HgHfCl6 in R-3, +1.5% uniaxial strain along [0001] | HISS | computed bandgap energy 4.0 eV
rhombohedral MgCdSeTe in R3m, external pressure of 2 GPa | r2SCANh | computed bandgap energy 2.1 eV
hcp Hf in P63/mmc | HSEsol | computed bandgap energy 0.0 eV [lab value: band gap 0 eV (a metal, no gap)]
trigonal CsAgSnCl<sub>6</sub> in P312, shear strain of +2.25% between the [11-20] and [1-100] directions | evGW0@r2SCAN | computed bandgap energy 5.0 eV
WTaSi2C4 in P3m1 | HSE06 | computed bandgap energy 0.0 eV
orthorhombic InAl<sub>2</sub>GaP<sub>2</sub>Bi<sub>2</sub> in Amm2 | r2SCAN+D4 | computed bandgap energy 0.0 eV
W3N in P6322 | HSE06 | computed bandgap energy 0.0 eV
monoclinic KSnFI<sub>2</sub> in P2<sub>1</sub>/m, +3% (001) biaxial strain, out-of-plane dimension fixed | Hartree-Fock | computed bandgap energy 8.6 eV